DFT results

Task: estimate the HSE06 result for the titanium tungsten molybdenum silicide TiWMo2Si8 (space group P4/mmm, tetragonal).
Answer: atomic volume 13.4 A^3/atom

Q: What does optB88-vdW give for intermetallic Li2AgSn (space group F-43m, cubic)?
A: The atomic volume is 18.1 A^3/atom.
When Li2AgSn (F-43m) is measured, the volume is 17.58 Å³/atom (diffraction).

Q: What does PET-OMat-S (machine-learned potential) give for the cesium sodium lanthanum bromide CsNa2LaBr6 (space group R3, rhombohedral)?
A: The atomic volume is 38.1 A^3/atom.

Task: estimate the HSEsol result for the barium silver sulfide BaAgS2 (space group P4/mmm, tetragonal).
Answer: atomic volume 25.1 A^3/atom

Task: estimate the mBEEF result for intermetallic Au3Ag (space group Fmmm, orthorhombic).
Answer: atomic volume 17.0 A^3/atom

Task: estimate the r2SCAN-L result for the cesium sodium cadmium telluride CsNaCdTe2 (space group I-4m2, tetragonal).
Answer: atomic volume 36.3 A^3/atom

Q: What does r2SCAN+D3(BJ) give for the yttrium scandium gallium nitride YSc2Ga2N5 (space group R-3m, rhombohedral)?
A: The atomic volume is 11.1 A^3/atom.

Task: estimate the HISS result for L12 Ni3Ge.
Answer: atomic volume 10.8 A^3/atom

Q: What does PBEsol give for the rubidium iron oxide RbFeO3 (space group R-3m, rhombohedral)?
A: The atomic volume is 13.6 A^3/atom.

Task: estimate the PET-OMAD-S (machine-learned potential) result for wurtzite CdS (space group P63mc) (+1% uniaxial strain along [11-20]).
Answer: atomic volume 24.8 A^3/atom
When unstrained CdS (P63mc) is measured, the volume is 25.12 Å³/atom (diffraction).

Task: estimate the PBEsol result for the barium strontium magnesium phosphide BaSrMgP2 (space group Cmc21, orthorhombic).
Answer: atomic volume 27.7 A^3/atom

Task: estimate the MACE-MPA-0 (machine-learned potential) result for Ir4P4Te3S (space group R3, rhombohedral) (biaxially strained by +1.5% in the (0001) plane).
Answer: atomic volume 18.5 A^3/atom

Task: estimate the r²SCAN result for the titanium nickel boride TiNiB4 (space group Cmmm, orthorhombic).
Answer: atomic volume 8.2 A^3/atom

Task: estimate the PBEsol result for intermetallic Hf2VMo2 (space group R-3m, rhombohedral) (ε_[11-20] = +1.2%, uniaxial).
Answer: atomic volume 16.9 A^3/atom

Q: What does LDA give for TiSTe (space group P-6m2, hexagonal) (at 4.5 GPa)?
A: The atomic volume is 19.2 A^3/atom.

Task: estimate the PBEsol result for Fe4Co5 (space group I4/mmm).
Answer: atomic volume 10.8 A^3/atom